Calculated properties

Q: What does HSEsol give for the (010) surface of Na2Ag3Cl5 in C2/m (5.9 Å film)?
A: The ionization energy is 6.3 eV.

Measurements on the (110) surface of GaP (F-43m) find an ionisation energy of 6.01 eV ((110) face).
Task: estimate the GGA-PBE result for the (110) surface of cubic gallium(III) phosphide (film 7.8 angstroms in thickness).
Answer: ionization energy 5.4 eV

As measured, SiO2 (amorphous) has an ionisation energy of 9.4 eV.
Q: What does PBE+D3 give for the (0001) surface of alpha-quartz SiO2 in P3221 (7.4 Å film)?
A: The ionization energy is 8.4 eV.

Task: estimate the WC result for the (11-20) surface of α-lithium gallium oxide (film 7.3 angstroms in thickness).
Answer: ionization energy 5.8 eV

Q: What does r2SCAN meta-GGA give for the (11-20) surface of GaAl2As3 in P3m1, No. 156 (film 10.1 angstroms in thickness)?
A: The ionization energy is 5.5 eV.

Task: estimate the optB88-vdW result for the (110) surface of 3C-SiC in F-43m (9.2 Å film, hydrogen-capped).
Answer: ionization energy 5.3 eV

Q: What does HSE06@PBE give for the (11-20) surface of AlBN2 in R3m, No. 160 (film 4.3 angstroms in thickness)?
A: The ionization energy is 5.7 eV.

Task: estimate the GGA-PBE result for a nanosheet of ordered InSe0.5S0.5 in P-3m1, No. 164 (2 layers thick).
Answer: ionization energy 5.8 eV

Q: What does r2SCAN+rVV10 give for Al substituting for B in a sheet of BN (1 in 16) (remark: doubtful)?
A: The ionization energy is 6.1 eV.

Task: estimate the r2SCAN meta-GGA result for the (001) surface of scheelite-type hafnium germanate (film 5.3 angstroms in thickness).
Answer: ionization energy 7.8 eV

Task: estimate the optB88-vdW result for the (100) surface of Hf2N2O in C2/m, No. 12 (film 11.1 angstroms in thickness).
Answer: ionization energy 4.8 eV

Q: What does PBE+D3 give for a nanosheet of 1T-SnSSe (4 layers thick) (remark: doubtful)?
A: The ionization energy is 5.4 eV.

Task: estimate the PBEsol0 result for the (100) surface of In4AlP2As3 in I-4m2 (8.4 Å film).
Answer: ionization energy 5.9 eV

Task: estimate the GGA-PBEsol result for the (11-20) surface of AgGaNBr in R3m, No. 160 (film 5.0 angstroms in thickness).
Answer: ionization energy 5.5 eV

In the lab, MgO (Fm-3m) shows an ionisation energy of 6.7 eV (MIES).
Q: What does PBE+D3(BJ) give for the (110) surface of magnesia in Fm-3m, No. 225 (film 4.5 angstroms in thickness)?
A: The ionization energy is 4.4 eV.

Q: What does GGA-PBE give for the (110) surface of LiPS3 in C2/m, No. 12 (film 5.6 angstroms in thickness)?
A: The ionization energy is 6.4 eV.

In experiments on BiI3 (R-3), the ionisation energy is 6 eV (film, ultraviolet photoelectron spectroscopy).
Task: estimate the DFT-LDA result for a nanosheet of rhombohedral bismuth iodide (1L).
Answer: ionization energy 6.6 eV

Task: estimate the r2SCAN+D3(BJ) result for a nanosheet of ordered MoS1.5Se0.5 in P21/m, No. 11 (2 layers thick).
Answer: ionization energy 5.2 eV

Task: estimate the DFT-LDA result for the (10-10) surface of ordered Sn0.5Ge0.5 in P63mc, No. 186 (3.7 Å film with H-terminated surfaces).
Answer: ionization energy 4.9 eV

Experiment gives InP (F-43m) an ionisation energy of 5.7 eV (photoemission threshold).
Task: estimate the PBE+D3 result for the (10-10) surface of wurtzite InP in P63mc (10.8 Å film).
Answer: ionization energy 5.2 eV

Q: What does GGA-PBEsol give for the (010) surface of CsInTe3 in P21/c, No. 14 (film 13.3 angstroms in thickness)?
A: The ionization energy is 4.3 eV.

Q: What does PBE0@PBE give for the (11-20) surface of ordered CsCl0.5I0.5 in R-3m, No. 166 (film 10.0 angstroms in thickness)?
A: The ionization energy is 6.2 eV.

Task: estimate the rVV10 result for a sheet of BiInI2Br4 in P1 (3 layers).
Answer: ionization energy 6.7 eV

Task: estimate the MS2 result for a nanosheet of gold monobromide in P42/ncm, No. 138 (4 layers thick).
Answer: ionization energy 5.3 eV

Task: estimate the LAK result for the (100) surface of ordered CdS0.5Se0.5 in Pmn21, No. 31 (film 8.4 angstroms in thickness).
Answer: ionization energy 6.2 eV

Q: What does HSE06@PBE give for a nanosheet of Bi2SbAsSeTe5 in Pm, No. 6 (1L)?
A: The ionization energy is 5.2 eV.

As measured, CdS (phase not stated) has an ionisation energy of 6.7 eV (single crystal, (110) face, 1x1 surface).
Q: What does r2SCAN meta-GGA give for the (110) surface of rock-salt cadmium(II) sulfide in Fm-3m, No. 225 (film 17.2 angstroms in thickness)?
A: The ionization energy is 5.1 eV.

Q: What does rev-vdW-DF2 give for the (110) surface of lutetium mononitride in Fm-3m, No. 225 (film 10.1 angstroms in thickness)?
A: The ionization energy is 3.4 eV.

Task: estimate the HSE06@PBE result for a nanosheet of germanium monoselenide.
Answer: ionization energy 4.8 eV

Task: estimate the HSE06@PBE result for a (11-20)-oriented slab of ordered Mg0.5Cd0.5S (film thickness ~8 Å, {110}-oriented with respect to the parent cubic axes, Te in place of the outermost S).
Answer: ionization energy 5.5 eV

In the lab, CdTe (phase not stated) shows an ionisation energy of 5.78 eV (p-type, quoted as hole affinity).
Q: What does GGA-PBEsol give for the (10-10) surface of cinnabar-type cadmium(II) telluride in P3221, No. 154 (film 5.3 angstroms in thickness)?
A: The ionization energy is 5.1 eV.

Q: What does PW91 give for the (11-20) surface of Pb3SSeTe in P3m1, No. 156 (film 8.7 angstroms in thickness)?
A: The ionization energy is 4.8 eV.